DFT results

Crystal; Symmetry; Case; observed; Method; Remark; Result
tetragonal WO3; P4/ncc; Te at the W position (TeW), 1 out of 8; undoped WO3 (phase not stated): band gap 2.7 eV (indirect, approximate); M08-HX; -; "calculated largest energy gap near the Fermi level 5.115 eV; calculated occupied-unoccupied gap 5.115 eV"
galena (PbS); -; Mn at the Pb position (MnPb), 1 out of 16; undoped PbS (Fm-3m): band gap 0.41 eV (direct); r2SCAN; -; "calculated largest energy gap near the Fermi level 0.661 eV; calculated occupied-unoccupied gap 0.661 eV"
ZnBa2O3; C2/c; -; -; PBEsol; -; "calculated largest energy gap near the Fermi level 2.886 eV; calculated occupied-unoccupied gap 2.886 eV"
AlIn4AgSe8; P-42m; neutral O interstitial defect (O_i), simulation box of 28 atoms; -; HISS; -; "calculated largest energy gap near the Fermi level 1.685 eV; calculated occupied-unoccupied gap 1.685 eV"
SnHfS4; C2/m; -; -; r2SCAN+D3(BJ); -; "calculated largest energy gap near the Fermi level 0.530 eV; calculated occupied-unoccupied gap 0.530 eV"
PdBaS2; Cmcm; Sb at the S position (SbS), 1 out of 16; -; B3PW91; doubtful: the step to a band edge, which was taken from another method's bands, may not hold here; "calculated largest energy gap near the Fermi level 1.295 eV; calculated occupied-unoccupied gap 1.295 eV"
FePO4; C222_1; -; FePO4 (Pnma): ordered moment 4.15 μB (for Fe, at 2 K, by neutron diffraction, on a powder); DD-RSH-CAM; not the ground state; "calculated largest energy gap near the Fermi level 7.759 eV; calculated occupied-unoccupied gap 7.759 eV; largest local spin magnetic moment μ_spin 4.316 Bohr magnetons"
Cd2Pb3S5; C2/m; neutral Cd-on-Pb antisite (CdPb) (site 2 of 2), simulation box of 30 atoms; -; HSE06; -; "calculated largest energy gap near the Fermi level 1.925 eV; calculated occupied-unoccupied gap 1.925 eV"
MnMg2Se3; Cm; neutral missing Se atom (VSe) (next to 2 Mg and 2 Mn), simulation box of 30 atoms; -; HSE06; not the ground state; "calculated largest energy gap near the Fermi level 2.402 eV; calculated occupied-unoccupied gap 2.402 eV; total spin magnetic moment of the cell 25 Bohr magnetons; largest local spin magnetic moment μ_spin 4.551 Bohr magnetons"
Al2SSe2; I4_1md; Cl at the S position (ClS), 1 out of 6; -; HSE06; doubtful: a missing or small moment may come from starting with too little spin, or none; "calculated largest energy gap near the Fermi level 2.760 eV; total spin magnetic moment of the cell 0.000 Bohr magnetons; largest local spin magnetic moment μ_spin 0.000 Bohr magnetons"
HfS3; P2_1/m; Ag at the S position (AgS) (site 2 of 3), 1 out of 24; undoped HfS3 (ZrSe3 type, P21/m): optical gap 2.8 eV (optical absorption); r2SCAN; -; "calculated largest energy gap near the Fermi level 0.962 eV; calculated occupied-unoccupied gap 0.000 eV"
La2SeF2Cl2; R-3m; neutral missing La atom (VLa), simulation box of 28 atoms; -; DD-PBE0; doubtful: the cell, or its vacuum, may be too small for this result; "calculated largest energy gap near the Fermi level 1.834 eV; calculated occupied-unoccupied gap 1.834 eV; total spin magnetic moment of the cell 1 Bohr magnetons; largest local spin magnetic moment μ_spin 0.728 Bohr magnetons"
SnMgSi2O6; C2/c; -; -; ωB97X; -; "calculated largest energy gap near the Fermi level 9.597 eV; calculated occupied-unoccupied gap 9.597 eV"
ZrHfBa2O6; Fm-3m; neutral Hf self-interstitial (Hf_i), simulation box of 40 atoms; -; HSEsol; doubtful: the moment doesn't fit the electron count, so bands are partly filled on this k-mesh; "calculated largest energy gap near the Fermi level 2.877 eV; calculated occupied-unoccupied gap 0.000 eV; total spin magnetic moment of the cell 1.501 Bohr magnetons; largest local spin magnetic moment μ_spin 0.757 Bohr magnetons"
Cs2AgIrCl6; Fm-3m; neutral Cs vacancy, 30-atom cell; -; SCAN0; -; "calculated largest energy gap near the Fermi level 2.083 eV; calculated occupied-unoccupied gap 0.000 eV; total spin magnetic moment of the cell 1 Bohr magnetons; largest local spin magnetic moment μ_spin 0.311 Bohr magnetons"
BiRhS; P2_13; -; -; HSE06; -; "calculated largest energy gap near the Fermi level 0.934 eV; calculated occupied-unoccupied gap 0.934 eV"
Cd2GeSe4; I-4; -; -; PBEsol; -; "calculated largest energy gap near the Fermi level 0.881 eV; calculated occupied-unoccupied gap 0.881 eV"
OsNaKCl6; P312; -; -; CAM-B3LYP; doubtful; "calculated largest energy gap near the Fermi level 4.695 eV; calculated occupied-unoccupied gap 4.695 eV"
SnIn2O5; Cmcm; -; -; HSE06; -; "calculated largest energy gap near the Fermi level 2.984 eV; calculated occupied-unoccupied gap 2.984 eV"
chalcopyrite CdGeAs2; -; Sb at the As position (SbAs), 1 out of 16; undoped CdGeAs2 (chalcopyrite, I-42d): band gap 0.53 eV (298 K); HSE06; -; "calculated largest energy gap near the Fermi level 0.389 eV; calculated occupied-unoccupied gap 0.389 eV"
CuLi3Cl4; R3m; Br at the Cl position (BrCl) (site 4 of 4), 1 out of 16; -; RS-DDH; -; "calculated largest energy gap near the Fermi level 5.264 eV; calculated occupied-unoccupied gap 5.264 eV"
IrCs3O4; I4/mmm; N at the O position (NO), 1 out of 16; -; r2SCAN+D3(BJ)-ATM; -; "calculated largest energy gap near the Fermi level 0.512 eV; calculated occupied-unoccupied gap 0.512 eV"
scheelite-type WBaO4; -; -; -; BLYP; -; "calculated largest energy gap near the Fermi level 4.901 eV; calculated occupied-unoccupied gap 4.901 eV"
chalcopyrite InCuSe2; I-42d; As at the In position (AsIn), doped with 10% arsenic; undoped InCuSe2 (chalcopyrite, I-42d): band gap 1.04 eV (single crystal, 300 K, spectroscopic ellipsometry); M06-SX; -; "calculated largest energy gap near the Fermi level 1.073 eV; calculated occupied-unoccupied gap 1.073 eV"
Al2PBi; I-42d; C at the P position (CP), 1 out of 8; -; r2SCAN; -; "calculated largest energy gap near the Fermi level 0.996 eV; calculated occupied-unoccupied gap 0.000 eV"
Ba5Ta4O15; P-3m1; Cs substituting for Ba (site 1 of 3), 1 in 5; undoped Ba5Ta4O15 (P-3m1): band gap 3.98 eV (powder, UV-vis diffuse reflectance); HSE06; doubtful: the k-mesh, or the interpolation on it, may be too coarse; calculated largest energy gap near the Fermi level 4.199 eV
Al2Ga3B3P8; P222; -; -; r2SCAN; -; "calculated largest energy gap near the Fermi level 1.061 eV; calculated occupied-unoccupied gap 1.061 eV"
Sn6SiO8; F-43m; Mn substituting for Sn, 16.7% Mn; -; HSE06; -; "calculated largest energy gap near the Fermi level 1.518 eV; calculated occupied-unoccupied gap 1.518 eV; total spin magnetic moment of the cell 5 Bohr magnetons; largest local spin magnetic moment μ_spin 4.226 Bohr magnetons"
RuSi7Ge8; Cm; dopants on nearby sites; -; B1WC; -; "calculated largest energy gap near the Fermi level 0.509 eV; calculated occupied-unoccupied gap 0.509 eV"
LiMgN; F-43m; Cd substituting for Li, 1 in 16; undoped LiMgN (alloy, Fm-3m): band gap 3.2 eV (photoacoustic spectroscopy); HSE06; -; "calculated largest energy gap near the Fermi level 2.905 eV; calculated occupied-unoccupied gap 0.000 eV"
InZnMoF6; P312; neutral Zn self-interstitial (Zn_i), simulation box of 27 atoms; -; HSE06; -; "calculated largest energy gap near the Fermi level 2.786 eV; calculated occupied-unoccupied gap 2.786 eV; total spin magnetic moment of the cell 9 Bohr magnetons; largest local spin magnetic moment μ_spin 1.979 Bohr magnetons"
rocksaline MoMgN2; -; -; -; DD-RSH-CAM; -; "calculated largest energy gap near the Fermi level 1.263 eV; calculated occupied-unoccupied gap 1.263 eV"